Compound & Symmetry & Case & Method & Aqueous decomposition free energy ΔG_pbx at 1.23 V and pH 7 [eV atom⁻¹] & Fraction of atoms, not counting oxygen and hydrogen, that pass into solution or the gas phase at pH 7 and a potential of 1.23 V [%] & V(O-containing solid products)/V(parent) at pH 7, E = 1.23 V \\
\hline
yttrium antimonide Y₅Sb₃ & P6₃/mcm & pH: 7 & a Pourbaix diagram (r2SCAN, with tabulated energies of ions and oxides) & 6.96 & 25 & 1.0 \\
Sr₃Ga₃SbSi₂O₁₄ & P321 & pH: 7 & a Pourbaix diagram (r2SCAN, with tabulated energies of ions and oxides) & 0.05 & 56 & 0.4 \\
Pt5Cu2Sn & Pbam & pH: 7 & a Pourbaix diagram (r2SCAN, with tabulated energies of ions and oxides) & 1.32 & 0.00 & 2.0 \\
Au₈(AsO₄)₇(PO₄) & C2 & pH: 7 & a Pourbaix diagram (r2SCAN, with tabulated energies of ions and oxides) & 0.22 & 50 & 0.0 \\
wurtsalt ZnZrN₂ & - & pH: 7 & a Pourbaix diagram (r2SCAN, with tabulated energies of ions and oxides) & 3.01 & 75 & 0.7 \\
La₁₆CdNi₇Ir₈O₄₈ & P-1 & pH: 7 & a Pourbaix diagram (r2SCAN+U, with tabulated energies of ions and oxides) & 0.21 & 75 & 0.3 \\
TiAsTe & Immm & pH: 7 & a Pourbaix diagram (r2SCAN, with tabulated energies of ions and oxides) & 5.34 & 67 & 0.5 \\
Pb16Ti7SiO32 & Cm & pH: 7 & a Pourbaix diagram (r2SCAN, with tabulated energies of ions and oxides) & 0.15 & 4 & 0.9 \\
B2S2O9 & C2 & pH: 7 & a Pourbaix diagram (r2SCAN+rVV10, with tabulated energies of ions and oxides) & 0.39 & 100 & 0.0 \\
gamma-Fe₂WO₆ & - & pH: 7 & a Pourbaix diagram (r2SCAN, with tabulated energies of ions and oxides) & 0.05 & 33 & 0.5 \\
gallium aluminum oxide GaAl₃O₆ & R-3 & pH: 7 & a Pourbaix diagram (r2SCAN, with tabulated energies of ions and oxides) & 0.03 & 0.00 & 1.9 \\
barium zinc oxide Ba₆Zn₂O & P2₁/c & pH: 7 & a Pourbaix diagram (r2SCAN+rVV10, with tabulated energies of ions and oxides) & 5.33 & 100 & 0.0 \\
InB3O6 & C2 & pH: 7 & a Pourbaix diagram (r2SCAN, with tabulated energies of ions and oxides) & 0.17 & 75 & 0.5 \\
strontium zinc oxide SrZn₂O₃ & Immm & pH: 7 & a Pourbaix diagram (r2SCAN, with tabulated energies of ions and oxides) & 0.42 & 100 & 0.0 \\
Ruddlesden–Popper Ba₃Zr₂O₇ & - & pH: 7 & a Pourbaix diagram (r2SCAN, with tabulated energies of ions and oxides) & 0.38 & 60 & 0.4 \\
dysprosium tin oxide Dy₂Sn₂O₇ & Fd-3m & pH: 7 & a Pourbaix diagram (r2SCAN, with tabulated energies of ions and oxides) & 0.02 & 50 & 0.5 \\
Sc-Au-Zn compound Sc₆Au₅Zn & Cmmm & pH: 7 & a Pourbaix diagram (r2SCAN, with tabulated energies of ions and oxides) & 4.22 & 8 & 0.8 \\
beryllium rhodium oxide Be₃₅RhO₃₆ & P3m1 & pH: 7 & a Pourbaix diagram (r2SCAN, with tabulated energies of ions and oxides) & 0.08 & 0.00 & 1.0 \\
Y₁₂Bi₃SbO₂₈ & C2/m & pH: 7 & a Pourbaix diagram (r2SCAN, with tabulated energies of ions and oxides) & 0.09 & 75 & 0.3 \\
dolomite CaMg(CO3)2 & R-3 & pH: 7 & a Pourbaix diagram (r2SCAN+rVV10, with tabulated energies of ions and oxides) & 0.07 & 100 & 0.0 \\
indium tantalum oxide InTaO₃ & R-3 & pH: 7 & a Pourbaix diagram (r2SCAN+rVV10, with tabulated energies of ions and oxides) & 0.72 & 0.00 & 0.9 \\